First-principles data

* La₂Hf₂O₅Se₂ (I4/mmm): DFT-r2SCAN theoretical smallest valence-to-conduction band gap at the same k-point 2.283 eV
* β-silver gallate: DFT-HSE06 a-axis length 5.602 Å, lattice parameter b 7.158 Å, c lattice constant 5.512 Å, ρ_calc 6.299 g/cc, mean nearest-neighbour distance 1.969 Å, shortest O–X distance (X in the first shell) 1.839 Å [measured: a = 5.562, b = 7.147, c = 5.469 Å (synchrotron powder XRD, on the paper's own axes)]
* Ta-Ru-Co-Ni compound Ta₂Ru₄CoNi (P4/mmm), -3% [001] uniaxial strain, lateral dimensions fixed: DFT-r2SCAN mean nearest-neighbour distance 2.641 Å, shortest Co–X distance (X in the first shell) 2.640 Å, maximum first-shell bond length around cobalt 2.698 Å
* Nb-Cu-Ni-Al compound Nb₈CuNi₃Al₁₂ (R-3m): DFT-HSE06 DOS near EF (about ±0.4 eV) 0.352 states/eV per atom